Calculated properties

We ran DFT (r2SCAN) on Ca2PdPtN2 in Pmmm, no. 47 and found that its cell volume per atom is 16.7 A^3/atom.
We ran Stillinger-Weber (force field) on wurtzite ZnSe in P63mc (-1.5% biaxial strain in the (10-10) plane) and found that its cell volume per atom is 22.4 A^3/atom. As measured, unstrained ZnSe (P63mc) has a volume of 22.39 Å³/atom (diffraction).
We ran DFT (PBEsol) on BaZn2Ge2 in Fmmm (remark: doubtful: it relaxed to a cell whose proportions differ from the given one's by over 8%) and found that its cell volume per atom is 20.9 A^3/atom.
We ran r2SCAN+SOC on MoN in P63/mmc (-1.2% biaxial strain in the (11-20) plane) and found that its cell volume per atom is 9.8 A^3/atom. Experimentally, unstrained MoN (P63mc) has a volume of 10.01 Å³/atom (diffraction).